## CdI2-type hafnium diselenide
rev-vdW-DF2 results
bulk modulus: 35 GPa

## tetragonal LiAlO2 (lithium aluminate) (space group P41212, no. 92), +1.6% biaxial strain in the (001) plane
DFT-LDA results
mean electron mass: 0.48 electron masses

## monoclinic MnSiN2 (manganese silicon nitride) (space group Cm, no. 8), -3% uniaxial strain along [001]
DFT (PBEsol) results
largest spin moment on one atom: 1.850 μB
energy relative to the unstrained cell: 13.34 meV/atom
uniaxial stress, positive in tension: -15.02 GPa

## hexagonal MnBeN2 (space group P63/mmc, no. 194)
MACE-MPA-0 (machine-learned potential) results
elastic constant C11: 36.46 GPa
elastic constant C12: 440.8 GPa
elastic constant C13: 104.5 GPa
elastic constant C33: 418.1 GPa
elastic constant C44: 12.85 GPa

## orthorhombic Zr2ScKO6 (space group Amm2, no. 38)
PBE+U results
mean electron mass: 1.52 electron masses

## trigonal AlIn2P3 (space group P3m1, no. 156)
PET-OMat-S (machine-learned potential) results
bulk modulus: 65 GPa

## monoclinic Ti3Zr2HfN6 (space group C2/m, no. 12), -1.5% biaxial strain in the (001) plane
PET-OMat-S (machine-learned potential) results
volume: 11 Å³ per atom

## trigonal AlScP2 (space group P3m1, no. 156), at 2 GPa
HSE06 hybrid DFT results
computed smallest direct gap: 2.678 eV

## cubic CdO (cadmium oxide) (space group Fm-3m, no. 225)
r2SCAN meta-GGA results
volume: 13 Å³ per atom
measured: volume 12.94 Å³/atom (diffraction)

## ZnTe (zinc telluride), +1.6% biaxial strain in the (001) plane
GW (G₀W₀@PBE) results
computed smallest direct gap: 2.099 eV
measured: unstrained ZnTe (F-43m): band gap 2.26 eV (bulk)

## orthorhombic Ni2CsF5 (space group Imma, no. 74)
PBE+U results
lattice constant a: 6.654 Å
lattice constant b: 7.523 Å
lattice constant c: 10.60 Å

## cubic lithium bismuthide (space group Fm-3m, no. 225), -2.25% uniaxial strain along [111]
PBEsol0 results
computed smallest direct gap: 2.277 eV